Simulation summary

1. Al4CoCuNi2 [Pmmm], -1.5% uniaxial strain along [001]: GGA-PBEsol electronic density of states near the Fermi level (within about 0.2 eV) 0.455 states/eV per atom
2. ordered Sn0.125Si0.875 [P-43m]: GFN1-xTB (tight binding) atomic volume 23.0 Å³ per atom
3. AgInO6Ti2 [I-42m]: LDA+U calculated band-gap energy 0.89 eV
4. Al5Ga3N8 [P-4]: r²SCAN calculated Eg^dir 3.649 eV
5. InGa2Al3Sb6 [Pm]: GGA-PBEsol atomic volume 29.9 Å³ per atom
6. orthorhombic tungsten monoboride, at 5 GPa: PET-MAD-S 1.6 (machine-learned potential) atomic volume 10.2 Å³ per atom [experimental value: WB (I41/amd) at ambient pressure: volume 10.27 Å³/atom (diffraction)]
7. GeSiSn [Cm], +1.6% biaxial strain in the (100) plane: r²SCAN energy relative to the unstrained structure 5.939 meV/atom, half-trace of the in-plane stress tensor (compression negative) 2.283 GPa
8. Ga2InSb3 [Imm2], +1% biaxial strain in the (001) plane: GGA-PBEsol longest center-to-vertex distance in the Sb coordination polyhedron 2.829 Å, strain perpendicular to the (001) plane -1.034 %
9. Ge5SiN8 [I-4]: MACE-MPA-0+D3(BJ) (machine-learned potential) (remark: without LO-TO splitting) highest Γ-point phonon frequency 855 cm⁻¹
10. BaO6SrZr2 [P4/mmm]: rigid-ion Morse (force field) Voigt–Reuss–Hill shear modulus 101.7 GPa, E_Hill 257.0 GPa, elastic stiffness constant C11 387.0 GPa, elastic stiffness constant C12 78.61 GPa, elastic stiffness constant C13 77.21 GPa, elastic stiffness constant C33 387.9 GPa
11. ordered Ga0.5Al0.5Sb [R3m], +2.25% shear strain between [1-100] and [11-20]: CHGNet 0.3.0+D3(BJ) (machine-learned potential) (remark: without LO-TO splitting) highest Γ-point phonon frequency 273 cm⁻¹
12. Ge2PdPt3Si2 [Pm]: GGA-PBE atomic volume 16.1 Å³ per atom
13. ordered SnS1.5Se0.5 [Ima2], +1% biaxial strain in the (001) plane: HSE06@PBE calculated Eg^dir 1.501 eV
14. HgSe2Sn, two-dimensional (2D) nanosheet: DFT-LDA calculated Eg^dir 1.396 eV
15. ordered Ge0.125Si0.875 [Amm2], at 3 GPa: GGA-PBEsol atomic volume 19.7 Å³ per atom
16. ZnO [F-43m], -4.5% biaxial strain in the (110) plane, other dimensions held: DFT-LDA lowest ω_opt(Γ) (< 0 if imaginary) 479.9 cm⁻¹
17. ZrHfO4 [P-4m2], -1% biaxial strain in the (001) plane: GGA-PBE energy relative to the unstrained structure 4.240 meV/atom, half-trace of the in-plane stress tensor (compression negative) -5.655 GPa
18. O6SnSr2Ti [I4/m]: GGA-PBEsol effective mass of electrons 0.63 m0
19. SrMg2 [Cmcm]: r²SCAN (remark: doubtful: it includes the strain energy of another functional's geometry) formation energy -0.02 eV per atom [experimental value: SrMg2 (Laves phase, P63/mmc): formation enthalpy -21.3 kJ/mol, or -0.0737 eV/atom]
20. MgO4Sn2 [Imma]: PBE0@PBE calculated Eg^dir 2.953 eV
21. C4NbTaW2 [P2/m]: r²SCAN electronic density of states near the Fermi level (within about 0.2 eV) 0.390 states/eV per atom
22. fluorite-type cobalt disilicide [Fm-3m]: GGA-PBE lowest ω_opt(Γ) (< 0 if imaginary) 324.8 cm⁻¹
23. TaNi2 [I4/mmm], +2.25% biaxial strain in the (100) plane, other dimensions held: PBE+SOC electronic density of states near the Fermi level (within about 0.2 eV) 0.496 states/eV per atom, average band velocity magnitude at EF 3.740 10⁵ m/s
24. ordered ZnS0.5Se0.5 [P3m1], -4.5% biaxial strain in the (0001) plane, other dimensions held: GGA-PBE lowest ω_opt(Γ) (< 0 if imaginary) 54.93 cm⁻¹, orientationally averaged electronic relative permittivity εr,∞ 6.462
25. nickel (Ni): DFT-LDA net magnetization 0.60 μB/atom [experimental value: saturation moment per atom 0.616 μB (extrapolated to 0 K)]
26. 4H-germanium carbide, started as P63mc (form 1): DFT-LDA calculated band-gap energy 2.12 eV
27. Br7Ga4 [R-3m], -0.75% biaxial strain in the (0001) plane: GGA-PBEsol atomic volume 30.0 Å³ per atom
28. Br12Cs4GeSn [R-3m]: GGA-PBEsol calculated Eg^dir 0.972 eV
29. Hf2TiC2N [P3m1]: PET-MAD-S 1.6 (machine-learned potential) Voigt–Reuss–Hill shear modulus 173.3 GPa, E_Hill 416.9 GPa, elastic stiffness constant C11 463.0 GPa, elastic stiffness constant C12 121.7 GPa, elastic stiffness constant C13 125.2 GPa, elastic stiffness constant C33 435.8 GPa
30. ordered In0.5Ga0.5Se, two-dimensional (2D) nanosheet: GGA-PBE orientationally averaged effective hole mass (harmonic average) 3.278 m0
31. ordered Ge0.5Si0.5O2 [P21/c]: GGA-PBEsol atomic volume 8.6 Å³ per atom
32. marshite (copper(I) iodide): PET-OMat-S (machine-learned potential) (remark: doubtful: it includes the strain energy of another functional's geometry) formation energy -0.24 eV per atom [experimental value: formation enthalpy -67.8 kJ/mol (298.15 K)]